Computed values

InSbSSe2 (P3m1) was studied in M05-2X, where its calculated bandgap energy equals 2.81 eV.
Ti2ReIr2CoAl2 (No. 115) was studied in HSE (remark: doubtful), where its enthalpy of formation equals -0.96 eV/atom.
Within HISS, NiFe8Pt3 (No. 10) is found to have a density of electronic states g(E) within roughly 0.4 eV on either side of the Fermi level of 0.215 states/eV per atom, a spin polarization near the Fermi level of -19.30 % and a maximum site-projected spin moment of 3.454 μB.
As measured, Sr2Cu2ZnO2Se2 (I4/mmm) has a band gap of 2.2 eV. Within r²SCAN, Sr2Cu2ZnO2Se2 (No. 139) is found to have a calculated bandgap energy of 1.14 eV.